crystal	symmetry	system	measured	method	remark	volume [A^3/atom]
In3GaAs4	Pmm2	-	-	r2SCAN+D3(BJ)-ATM	-	26.7
TaRuNiCu	Pmmm	-1.6% biaxial strain in the (001) plane	-	r²SCAN	-	13.0
Hg4MgSe4Te	Imm2	-	-	r2SCAN+rVV10	-	29.6
CaCuSn	P4/nmm	-	-	r²SCAN	-	23.2
Ba4BiAsO8	Cmmm	-0.75% uniaxial strain along [100]	-	MACE-MPA-0 (machine-learned potential)	-	17.4
HfZr3O8	I-42m	-	-	MS0	-	11.3
Co3RuAl2	P4mm	-	-	PBEsol	-	11.8
Ta4NbVC3	P3m1	-	-	HISS	-	13.1
Mg2ZrO4	C2/m	-	-	MACE-MPA-0 (machine-learned potential)	-	13.5
Nb2VAu2	Fmmm	-	-	PBEsol	doubtful: it relaxed to a cell whose proportions differ from the given one's by over 8%	16.4
Li2MoOF5	Cm	-	-	PET-OMat-S (machine-learned potential)	-	11.2
Sn3Ge8Pb	P3m1	-1.5% biaxial strain in the (11-20) plane	-	r²SCAN	-	26.7
Sn2SeTe	R-3m	-	-	r2SCAN0	-	29.6
ZrMoPt4	Pmmm	-	-	PBEsol	-	15.7
molybdenum trioxide-II	-	-	MoO3 (Pnma): volume = 12.68 Å³/atom (293 K, diffraction)	LDA	-	11.8
Ca2Rh3Co2B4	Fmmm	-	-	r2SCAN+rVV10	-	12.5
NbMoN2	Pmc21	-	-	AM05	-	10.3
Co4Zn	I4/m	at 16 GPa	-	PBEsol	-	10.1
CsHO	Cmc21	+3% biaxial strain in the (001) plane	-	LDA	-	16.7
ferruccite (NaBF4)	Cmcm	-	volume = 12.11 Å³/atom (diffraction)	r²SCAN	-	11.6
KAuCl2	P63/mmc	-	-	MS0	-	38.3
Fe3Ge	Pm-3m	-2% uniaxial strain along [111]	unstrained Fe3Ge (P63/mmc): volume = 12.21 Å³/atom (diffraction)	r²SCAN	-	12.2
BaBiO2I	I4mm	-	BaBiO2I (Cmcm): volume = 24.69 Å³/atom (diffraction)	AM05	-	24.6
Sc3As2S	Immm	-2% biaxial strain in the (100) plane	-	LDA	-	18.0
Ti6AlSiC4	P-6m2	-	-	r²SCAN	-	12.3
antimonselite (antimony selenide)	-	-	volume = 26.92 Å³/atom (diffraction)	LDA	-	26.1
In3Al2AsSb4	R3m	at 3 GPa	-	PBEsol	-	29.4
VMoNbS6	Cm	-2% biaxial strain in the (001) plane	-	r2SCAN+D3(BJ)	-	17.4
SrCaRh4Sn4	Cmmm	+1.5% uniaxial strain along [001]	-	PET-OMAD-S (machine-learned potential)	-	21.7
boron monoselenide	R-3m	+1% biaxial strain in the (0001) plane	-	r2SCAN+rVV10	-	16.5
TiNbNi2Zn2	P-3m1	-	-	AM05	-	13.2
MnNi7	Fm-3m	-	-	SevenNet-0 (machine-learned potential)	-	11.0